Computed values

Calculations on PtSrP6 (space group C2/m) with sX-LDA (remark: doubtful) yield a directionally averaged hole effective mass (harmonic mean) of 0.367 m₀.
With r2SCAN, we obtain for Al5P2AsSb2 (space group Imm2) (at 1.5 GPa) a directionally averaged hole effective mass (harmonic mean) of 0.273 m₀.
Calculations on MgPb2Se3 (space group Immm) (+2% biaxial strain in the (001) plane) with PBEsol yield a directionally averaged hole effective mass (harmonic mean) of 0.190 m₀, a strain-induced change in total energy of 6.168 meV per atom and a ⟨σ∥⟩ (tension positive) of 1.948 GPa.
Calculations on Y6WO12 (space group R-3) with TASK yield a directionally averaged hole effective mass (harmonic mean) of 2.226 m₀.
With SG4, we obtain for ZnTl2F4 (space group I4/mmm) a directionally averaged hole effective mass (harmonic mean) of 1.623 m₀.
With HSE06+D3, we obtain for C6H9BrN2Se2 (space group C2/c) (remark: doubtful) a directionally averaged hole effective mass (harmonic mean) of 3.047 m₀.
Calculations on carbon dioxide (space group Pnma) with rVV10 yield a directionally averaged hole effective mass (harmonic mean) of 3.618 m₀.
With mTASK, we obtain for SnZrSr2O6 (space group Fm-3m) (remark: doubtful) a directionally averaged hole effective mass (harmonic mean) of 1.264 m₀.
Calculations on ZrS2 (space group P63mc) (-1% biaxial strain in the (0001) plane) with rev-vdW-DF2 yield a directionally averaged hole effective mass (harmonic mean) of 0.732 m₀, a strain-induced change in total energy of 2.430 meV per atom and a ⟨σ∥⟩ (tension positive) of -1.613 GPa.
With GLLB-SC, we obtain for Cd6S2Se3Te (space group Pm) (+0.8% uniaxial strain along [001]) a directionally averaged hole effective mass (harmonic mean) of 0.312 m₀.
With r2SCAN, we obtain for CaOF (space group C2/m) (+3.6% biaxial strain in the (001) plane, other dimensions held) (remark: doubtful) a directionally averaged hole effective mass (harmonic mean) of 6.850 m₀.
Experimentally, unstrained Bi2O2Se (I4/mmm) has a hole mass of 0.3 m_e (single crystal, transverse, ARPES). Calculations on bismuth oxyselenide (space group I4/mmm) (-2.4% uniaxial strain along [100]) with HLE17 yield a directionally averaged hole effective mass (harmonic mean) of 0.549 m₀.
Calculations on K2NiF4-type rubidium tetrafluorozincate with SG4 yield a directionally averaged hole effective mass (harmonic mean) of 1.297 m₀.
With EV93, we obtain for Cs2SiS3 (space group C2/m) (+1% uniaxial strain along [100]) (remark: doubtful) a directionally averaged hole effective mass (harmonic mean) of 2.854 m₀.
With LDA, we obtain for Zn4S2SeTe (space group Pm) (-1.6% biaxial strain in the (001) plane) a directionally averaged hole effective mass (harmonic mean) of 0.272 m₀.
With LDA, we obtain for TiHfN2O (space group I4mm) a directionally averaged hole effective mass (harmonic mean) of 0.541 m₀.